First-principles data

[SCAN] MnCo₂Ni₅ in Cmmm: magnetization M = 1.3 μB/atom
[PET-MAD-S 1.6 (machine-learned potential)] Cd2ZnSb2 in P3m1: elastic stiffness constant C44 = 9.83 GPa, ν_VRH = 0.366, v_L (polycrystal) = 3.050 km/s, v_t (polycrystal) = 1.400 km/s, θ_D from the mean sound velocity = 159.0 K
[SCAN] Ba₂P₂O₅ in P4/mmm, lattice parameters set to Ba₂V₂O₅ values: density of states N(E) averaged over approximately E_F ± 0.2 eV = 0.094 states/eV per atom
[r2SCAN+D3(BJ)] HfZr₂S₂Te₄ in Cm, biaxially strained by +2.4% in the (001) plane: E_strained − E_unstrained = 10.02 meV/atom, mean in-plane stress σ_∥ (positive = tensile) = 2.421 GPa
[B3PW91] C₆F₈O₄ in P-1, -1.5% strain applied along the [100] axis: calculated minimum direct energy gap = 4.929 eV
[r2SCAN+SOC] ZrFe₂Sn in Fm-3m, lattice parameters set to ZrRu₂Sn values: magnetization M = 1.1 μB/atom
[HSE06+D3(BJ)] coronene (C₂₄H₁₂), under an applied pressure of 1 GPa: wavenumber of the lowest-lying optical phonon at the Brillouin zone centre (negative if imaginary) = 43.93 1/cm
[rev-vdW-DF2] CaPbZn₂O₂S₂ in P3m1: conduction-band effective mass = 0.28 m₀
[HSEsol] Ga₂Al₂AsSb₃ in C2: calculated minimum direct energy gap = 1.276 eV
[r2SCAN+D3(BJ)] Ta₆Te₃S in Amm2: largest Ta–ligand distance in the first coordination shell = 3.414 angstrom
[LDA+U] RbFeCl₃ in Pm-3m, -1.5% strain applied along the [001] axis: magnetization M = 0.0 μB/atom
[mBJ] ScGeIO₆ in P312, lattice parameters set to ScPbIO₆ values: onset of the high-absorption region (α ≥ 10/μm) = 3.808 eV, optical reflectivity at a wavelength of 589 nm = 11.74 %, n at 589 nm = 2.042, k (589 nm) = 0.000, n at 193 nm = 2.030, k (193 nm) = 0.775
[PET-OMAD-S (machine-learned potential)] Ni₃Te₂ in Cmcm: atomic volume = 16 Å^3/atom [lab value: Ni3Te2 (P21/m): volume 17.41 Å³/atom (diffraction)]
[HISS] Mn4AuC2As in P-6m2: magnetization M = 1.9 μB/atom
[PBEsol] Fe6Pt5Ni in Immm (remark: without LO-TO splitting): highest phonon wavenumber at q = 0 (without LO–TO splitting) = 259 1/cm
[SCAN] HfFe₆Ge₆ in P6/mmm, biaxially strained by -1.6% in the (10-10) plane: magnetization M = 1.0 μB/atom
[LDA] TiMoCo₆ in P-6m2, -3% equibiaxial strain in (0001), other strain components zero: density of states N(E) averaged over approximately E_F ± 0.2 eV = 0.876 states/eV per atom
[r2SCAN] Ba2LuTaO6 in P4/mmm: a-axis lattice constant = 4.204 angstrom, lattice parameter c = 8.417 angstrom, ρ_calc = 8.112 g/cc, nearest-neighbor distance averaged over all atoms = 2.204 angstrom
[AM05] HgMg₂Te₃ in Imm2: conduction-band effective mass = 0.12 m₀
[mBJ] CdMnSe₂ in Cm, biaxially strained by +1.6% in the (001) plane: largest single-site spin moment (m_max) = 4.258 μ_B
[PBEsol] TaRhCoPt in Pmmm, -1% strain applied along the [001] axis: orbital moment m_orb of the most strongly magnetic element = 0.000 μ_B, E_strained − E_unstrained = 1.314 meV/atom, axial stress under uniaxial loading (tensile positive) = -2.976 GPa
[SCAN] MnGa₂ in P4/mmm: density of states N(E) averaged over approximately E_F ± 0.2 eV = 0.381 states/eV per atom, average v_F = 6.194 10⁵ m/s, DOS spin polarization near E_F = -5.13 %, largest single-site spin moment (m_max) = 2.362 μ_B
[PBEsol] Al₂GeO in I-42d: atomic volume = 16 Å^3/atom
[HSE06] Mg₂RuH₆ in Fm-3m, under uniaxial strain of +2% in the [111] direction, other dimensions fixed: conduction-band effective mass = 0.75 m₀